[EAM (force field)] PdCo3 [R-3m], under biaxial strain of -2% in the (0001) plane: volume = 12 Å³/atom
[r²SCAN] NbY [Pm-3m] (remark: doubtful): density of states at the Fermi energy = 1.996 states/eV per atom
[GGA-PBEsol] HgZnSTe [P3m1], at 1.5 GPa (remark: without LO-TO splitting): highest phonon wavenumber at q = 0 (without LO–TO splitting) = 270 cm^-1
[DFT-LDA] Ba2PdO3 [Immm]: formation energy = -2.4 eV atom⁻¹
[SevenNet-0 (machine-learned potential)] Nb2CN [R-3m], under biaxial strain of -0.5% in the (10-10) plane: volume = 11 Å³/atom
[PBE+D3(BJ)] greenockite (CdS): volume = 25 Å³/atom [expt.: volume 25.12 Å³/atom (diffraction)]
[SCAN] PtMnSb [P42/mmc] (remark: doubtful: it includes the strain energy of another functional's geometry): configurational energy (F-43m ordering taken as zero) = 171.2 meV atom⁻¹
[GLLB-SC] zinc-blende CuCl: computed band gap Eg = 2.5 eV [expt.: band gap 3.35 eV]
[GGA-PBEsol] VInY2O7 [Cm]: volume = 15 Å³/atom
[PBE+D3(BJ)] InS [C2/m]: volume = 23 Å³/atom [expt.: InS (Pnnm): volume 23.29 Å³/atom (diffraction)]
[r²SCAN] MoSTe, sheet, +2% uniaxial strain along a shortest lattice vector, other dimensions held: directionally averaged hole effective mass (harmonic mean) = 2.527 m₀, strain energy per atom = 4.218 meV atom⁻¹, in-plane uniaxial stress (+ tensile, − compressive) = 2.022 N/m
[PET-MAD-S 1.6 (machine-learned potential)] ordered PbS0.2Se0.2Te0.6 [I4mm]: lowest optical phonon frequency at Γ (imaginary shown as negative) = -90.99 cm^-1
[PET-MAD-S 1.6 (machine-learned potential)] GaIn2Te2Se [Immm]: formation energy = -0.4 eV atom⁻¹
[GGA-PBE] ZnK6Se4 [P63mc], at 1 GPa: volume = 32 Å³/atom
[r²SCAN] PtCu3 [Pm-3m]: volume = 13 Å³/atom
[GGA-PBE] Co2SiO4 [Fd-3m], under biaxial strain of -3% in the (001) plane (remark: doubtful: the average over energy may be far from the value at the Fermi level itself, and can even change the other way): electronic DOS in a window of about ±0.4 eV centered on the Fermi energy = 0.557 states/eV per atom